triclinic C₆H₁₄N₄O₄Te₂ (space group P1̄) by rVV10 => harmonic average of the effective mass of holes over crystal directions 1.377 m0
orthorhombic PdS₂ (space group Pnnm), +1.2% (100) biaxial strain by GGA-PBEsol => atomic volume 17.4 Å3/atom [measured: unstrained PdS2 (Pbca): volume 18.99 Å³/atom (diffraction)]
monoclinic Cd₅Be₃S₇Te (space group Cm) by HSE => lattice parameter a 13.85 Å, lattice parameter b 7.814 Å, c 6.408 Å, volumetric mass density 4.507 g/cm3, mean distance to the closest neighbouring atom 2.273 Å, β angle of the conventional unit cell 90.58 °
triclinic C₁₈H₁₀Cl₂O₂Te₂ (space group P1̄) by MACE-MPA-0+D3(BJ) (machine-learned potential) => E_form -0.13 eV atom⁻¹